First-principles data

* TiO2 (Fm-3m, No. 225), on the lattice of ZrO2: GW (G0W0@PBE) calculated minimum vertical band gap 2.223 eV [experiment: unstrained TiO2 (anatase, I41/amd): smallest direct gap 3.5 eV]
* WMo2ReSe8 (Pmm2, No. 25), +2% biaxial strain in the (010) plane, other dimensions held: optB88-vdW calculated band gap 0.00 eV
* La2ZnTiO6 (Fm-3m, No. 225): r2SCAN calculated band gap 2.84 eV [experiment: La2ZnTiO6 (P21/c): band gap 3.9 eV (powder, diffuse reflectance)]
* Dy2Co2Pb (P4/mbm, No. 127): PBE ΔE_f -0.25 eV atom⁻¹
* InScN2 (P3m1, No. 156), -1% uniaxial strain along [1-100]: rev-vdW-DF2 (remark: doubtful) hole effective mass m_h* harmonically averaged over directions 0.509 m_e
* Na4VTeO6 (P-1, No. 2): PBE+U ΔE_f -1.97 eV atom⁻¹
* Ta3Nb3Sn2 (R32, No. 155), on the lattice of Ta3Nb3Ge2: PBE average DOS within approximately ±0.2 eV of the Fermi level 1.267 states/eV per atom
* Sc2In3AlN6 (Pm, No. 6), +1% uniaxial strain along [100]: PBEsol (remark: doubtful) hole effective mass m_h* harmonically averaged over directions 0.756 m_e
* MoReSe4, atomically thin sheet: PBEsol+SOC calculated band gap 0.00 eV
* Pt2MnGa (Fm-3m, No. 225): PBE net magnetic moment μ 1.04 μ_B/atom
* CaCd2 (Imma, No. 74): PBEsol density 5.804 g/cm³, average nearest-neighbor distance 2.989 Å, unit cell dimension a 4.897 Å, b 7.409 Å, average distance from the Cd site to its 4 nearest neighbors 2.882 Å
* HgTe (P3221, No. 154), +1% biaxial strain in the (0001) plane, other dimensions held: PBE average nearest-neighbor distance 2.730 Å, shortest Hg–neighbor distance in the first coordination shell 2.730 Å, longest Hg bond length in the first coordination shell 2.730 Å